Computed values

RuHg22Mg8NaSe32 [Cmm2, orthorhombic]
functional: r2SCAN+rVV10
atomic volume: 28 Å3/atom

Pt7Mg [Fm-3m, cubic]
functional: r2SCAN
rigidity modulus: 72 GPa
Young modulus: 196 GPa

MoBiSrLiO6 [P2_1/m, monoclinic]
functional: HSE06
computed minimum direct band gap: 3.96 eV
computed band-gap energy (incl. SOC): 3.80 eV

Cd2Ti2B3 [P-3m1, trigonal], (10-10) surface plane
functional: PET-MAD, on structures that it relaxed and DFT didn't
remark: on (10−10), next to Ti
MLIP activation barrier Ea for dissociation of adsorbed H2 at MLIP-optimized geometries: 0.27 eV
H2 dissociation TS energy from a machine-learning potential on structures it optimized: -0.33 eV
MLIP energy of adjacent coadsorbed H2 fragments (MLIP-relaxed structures): -1.87 eV

AlSiO2(AsO4) [P212121]
functional: r2SCAN+rVV10
atomic volume: 15 Å3/atom

Sn5In12Te12 [I-43m, cubic]
functional: PBEsol
net magnetic moment μ: 0.0 μ_B/atom

Mn2K3H2F5 [Immm, orthorhombic], (001) surface plane, against: CdTe
functional: band alignment (HSE06, as a correction to r2SCAN+rVV10)
E_CBM − E_CBM(CdTe) for the most stable facet in HSE06: 5.09 eV
HSE06 hole injection barrier from CdTe at the lowest-energy surface: -2.00 eV
HSE06 limiting barrier height for carriers from CdTe: -2.00 eV

InHg5Sr2 [Pmmn, orthorhombic]
functional: r2SCAN
atomic volume: 27 Å3/atom

YAg4Sc3S8 [P3m1], (11-20) surface
functional: r2SCAN
surface energy: 1.0 J m-2

Ti5LiN6 [C2/m, monoclinic]
functional: r2SCAN
E_f: -1.8 eV per atom

Pd2Ta [Immm, orthorhombic], (110) surface plane
functional: r2SCAN
electron work function: 4.8 eV

OsErHoB6 [Pbam, orthorhombic]
functional: LDA
rigidity modulus: 218 GPa
Young modulus: 502 GPa

lithium borocarbide [P6_3/mmc, hexagonal], (0001) surface plane, slab: large
functional: the study of adsorption in HSE06 (starting from r2SCAN's structures)
H adsorption energy (HSE06): 0.39 eV

Hf2TiTa2OsAu2 [Pmma]
functional: PBEsol
bulk elastic modulus: 190 GPa

TaHf3C3N [Pm-3m, cubic]
functional: r2SCAN
net magnetic moment μ: 0.0 μ_B/atom

TiCs3S3 [P-1, triclinic]
functional: r2SCAN
bulk elastic modulus: 18 GPa

Ca15EuO32 [C2, monoclinic]
functional: r2SCAN
E_f: -2.1 eV per atom

Cr4Gd4SiO20 [I4_1/amd, tetragonal]
functional: r2SCAN
remark: the magnetic order is undecided
net magnetic moment μ: 0.0 μ_B/atom

Ni3Nb [P2_1/m, monoclinic]
functional: r2SCAN
E_f: -0.3 eV per atom
experimental value: Ni3Nb (Pmmn): formation enthalpy = -127.2 kJ/mol (powder, calorimetry)

Ti4C3N [Pm-3m, cubic]
functional: PBEsol
net magnetic moment μ: 0.0 μ_B/atom

Ga3InNi3 [P-3m1, trigonal]
functional: r2SCAN
ρ: 8.17 g cm⁻³
decomposition energy (negative if stable): 87 meV atom⁻¹
E_coh: 3.84 eV per atom
DOS at EF: 0.31 per eV per atom

K2SbOF5 [P3_1, trigonal]
functional: r2SCAN+rVV10
decomposition energy (negative if stable): 17 meV atom⁻¹

CdMg2Se3 [P-3m1, trigonal]
functional: r2SCAN
E_f: -1.2 eV per atom

NbLiSiO5 [P2_1/c, monoclinic]
functional: r2SCAN
atomic volume: 12 Å3/atom

VBa3O5 [P4/ncc, tetragonal]
functional: r2SCAN
remark: the magnetic order is undecided
maximum on-site magnetic moment: 0.70 μ_B
μ_0M_s: 0.00 T
FM stabilisation energy against the most favourable competing order: 0.0 meV per magnetic atom

La3Y3IrGa2 [P-62m], (21-30) surface
functional: PBEsol
surface energy: 1.1 J m-2

Nb3AgY12O28 [P2, monoclinic], (011) surface plane
functional: r2SCAN
remark: may be polar
surface energy: 1.1 J m-2

Mg2Zr [P-3m1], (0001) surface
functional: PBEsol
electron work function: 4.0 eV

Zn4Pd4NiCa [P4/m, tetragonal]
functional: r2SCAN
rigidity modulus: 42 GPa
Young modulus: 112 GPa

Al6TeO12 [R-3, rhombohedral]
functional: HSE06
computed minimum direct band gap: 5.52 eV
computed band-gap energy (incl. SOC): 5.52 eV

Ti3B5O [P-3m1, trigonal]
functional: r2SCAN
ρ: 4.30 g cm⁻³
decomposition energy (negative if stable): 105 meV atom⁻¹
E_coh: 6.69 eV per atom
DOS at EF: 0.35 per eV per atom

VTi2C3 [P-3m1, trigonal]
functional: r2SCAN
rigidity modulus: 211 GPa
Young modulus: 507 GPa